Computed values

## Sc5InN6 (#12), (100) face, 4.8 Å film
SevenNet-l3i5 (machine-learned potential) results
surface energy per unit area: 2.63 J/m²

## alpha-cristobalite SiO2
non-SCC DFTB (tight binding) results
mean atomic volume: 13.5 Å³/atom
experimental value: volume = 14.40 Å³/atom (338 K, diffraction)

## Sn2GeSiO8 (#35)
DFT (PBEsol) results
lattice parameter a: 6.407 angstrom
unit cell dimension b: 6.422 angstrom
c lattice constant: 6.027 angstrom
crystallographic density D_x: 6.241 g/cm3
average nearest-neighbour interatomic distance: 1.874 angstrom
shortest interatomic distance d_min: 1.803 angstrom

## Hf2Se3S, sheet
TPSS results
conduction band minimum below the vacuum level: 5.07 eV

## InAl2NP2 (#156), (11-20) face, 3.7 Å film
PBEsol+D3(BJ) results
conduction band minimum below the vacuum level: 3.71 eV

## Fe6Co5Ni (#65), (010) face, 11.9 Å film
DFT (PBEsol) results
work function: 4.94 eV

## HfNbCN (#160), (11-20) face, 4.8 Å film
DFT (PBE) results
average nearest-neighbour interatomic distance: 2.163 angstrom
distance between the top and bottom atomic planes of the slab: 3.254 angstrom
shortest interatomic distance d_min: 2.116 angstrom

## InGa5N6 (#1), neutral V_Ga (site 4 of 5), 24-atom cell
TPSS results
M_tot per cell: 3 Bohr magnetons
largest single-site spin moment (m_max): 0.521 Bohr magnetons

## Sr2MgReO6 (#225)
DFT-LDA results
remark: doubtful
DOS within ~0.4 eV of E_F: 0.367 states/eV per atom

## ordered Mo0.5W0.5S2 (#8), free-standing 2D crystal, 1 layer
PBE+D3(BJ) results
m_h* (harmonic average over directions): 0.498 mₑ

## B27 TiSi, (001) face, 4.9 Å film
DFT (PBE) results
remark: doubtful: it includes the strain energy of another functional's geometry
surface energy per unit area: 2.34 J/m²

## ordered Hf0.2Ti0.8N (#87)
MACE-MPA-0 (machine-learned potential) results
stiffness matrix element C44: 122.1 GPa
Poisson's ratio ν_H in the Hill approximation: 0.257

## CuRu3 (#221)
DFT (PBE) results
net magnetization: 0.39 μB per atom

## BeZnO2 (#156)
HSE06 hybrid DFT results
calculated VBM–CBM gap: 3.89 eV

## ZnPS3 (C2/m), sheet, 1 layer
HSE06@PBE results
calculated smallest direct gap: 3.630 eV

## CdAl2Te4 (#141), Ga_Cd, 1 in 4
DFT (PBE) results
remark: doubtful
M_tot per cell: 0.385 Bohr magnetons
largest single-site spin moment (m_max): 0.067 Bohr magnetons

## bcc Nb, (001) face, 6.6 Å film
DFT (PBE) results
average nearest-neighbour interatomic distance: 2.780 angstrom
distance between the top and bottom atomic planes of the slab: 4.656 angstrom
shortest interatomic distance d_min: 2.780 angstrom

## In3P2As (#156), (11-20) face, 8.5 Å film
DFT (PBE) results
valence band maximum below the vacuum level: 5.12 eV

## zinc-blende ZnSe, (110) face, 6.1 Å film
DFT (PBE) results
valence band maximum below the vacuum level: 5.70 eV
experimental value: ionisation energy = 6.82 eV ((110) face)

## full-Heusler LiPd2Ge, (110) face, 10.6 Å film
WC results
remark: doubtful: it includes the strain energy of another functional's geometry
surface energy per unit area: 0.98 J/m²

## Al5P3Sb2 (I-4m2)
DFT (PBEsol) results
mean atomic volume: 23.7 Å³/atom

## ScInGaN3 (#11)
PET-OMAD-S (machine-learned potential) results
remark: without LO-TO splitting
highest phonon wavenumber at q = 0 (without LO–TO splitting): 628 1/cm

## InAlPAs (#6), (010) face, 18.4 Å film
PBE0@PBE results
calculated smallest direct gap: 2.610 eV

## Ga3ScAl2N6 (#157), (10-10) face, 14.6 Å film
DFT (PBEsol) results
valence band maximum below the vacuum level: 6.00 eV